Formula	Symmetry	experiment	Functional	Remark	Bulk modulus B0 [GPa]
Ti2CuAl	Pmmm, orthorhombic	-	EAM (force field)	doubtful: it relaxed to a cell whose proportions differ from the given one's by over 8%	95
B1 potassium hydride	-	bulk modulus = 15.6 GPa (powder, high-pressure X-ray diffraction)	PBEsol+D3(BJ)	-	17